Zr2SbI2 [P-3m1, trigonal] by DFT-PBE -> volume 33.9 Å³/atom
beryllium aluminium oxide [Pnma, orthorhombic] by time-dependent r2SCAN -> main peak of electron energy loss by TDDFT 26.3 eV
Mg5GeSb2 [R-3m, rhombohedral] by r2SCAN+rVV10 -> hole mass in the heaviest direction 1.10 mₑ, holes' distance to the next band at their edge 0.25 eV, electrons' least distance to the next band, among the states near their edge 0.27 eV, holes' least distance to the next band, among the states near their edge 0.16 eV, complexity factor of the electrons 3.6
bismuth orthotantalate [C2/c, monoclinic] by r2SCAN+rVV10 -> volume 13.0 Å³/atom; vs experiment: BiTaO4 (Pnna): volume 13.72 Å³/atom (diffraction)
cubic ruthenium ditelluride by DFT-HSE06 -> calculated band gap 0.74 eV; vs experiment: band gap 0.39 eV (single crystal, optical absorption)
Cs3AgSi4 [Pmmn] by DFT-HSE06 -> calculated band gap 1.66 eV
K2C2O4 [Cmmm] by DFT-r2SCAN -> density 2.38 g/cm³, cohesive energy 5.21 eV/atom
zinc telluride by DFT-r2SCAN -> electronic permittivity by r2SCAN 7.83; vs experiment: electronic permittivity 7.28